Formula; Symmetry; System; Functional; Volume [Å³ per atom]; experiment
YSb2Te; Cmcm; -; r2SCAN; 30; -
BiMnLi; P4/nmm; -; r2SCAN+rVV10; 22; -
Pt2Al3Si; Pn-3m; -; r2SCAN+rVV10; 17; -
NiAs-type BeTe; P63/mmc; -; r2SCAN+rVV10; 19; -
Bi2CdSrNa2; Pmc2_1; -; r2SCAN; 31; -
Ga2Ni; Fm-3m; -; PBE; 15; -
NaKB2O4; C2; -; r2SCAN; 13; -
Co2TiThGe4; Immm; -; r2SCAN; 16; -
Hg26Pb15Se11; P4/mmm; -; r2SCAN; 28; -
ZrW3Tc4; Im-3m; -; PBEsol; 15; -
YTe (yttrium monotelluride); P6_3/mmc; -; r2SCAN; 29; YTe (Fm-3m): volume = 28.57 Å³/atom (diffraction)
Li2TiP2; P-3m1; -; PBEsol; 15; -
anatase hafnium oxide; I4_1/amd; NM calculation; r2SCAN; 14; HfO2 (P21/c): volume = 11.53 Å³/atom (diffraction)
Sc2GeTe; P-6m2; -; r2SCAN+rVV10; 24; -
Ce2AsON; P3m1; -; r2SCAN; 18; -
monoclinic YLiO2; -; -; HSE06; 13; volume = 12.87 Å³/atom (diffraction)
HfLiRbTe3; P2_1/m; -; r2SCAN; 33; -
AgRhTi4; P4/mmm; -; r2SCAN; 16; -
PdLaCa; Pnma; -; r2SCAN; 29; -
Sr2Cu2Ga; R-3m; -; r2SCAN; 28; -
Zn2Ir3Ge; P-3m1; -; r2SCAN; 14; -
ZnCuYP2; P3m1; -; r2SCAN; 18; -
La4N3; Pm-3m; -; r2SCAN; 21; -
Li2Pt2B; Pbam; no spin; r2SCAN; 14; -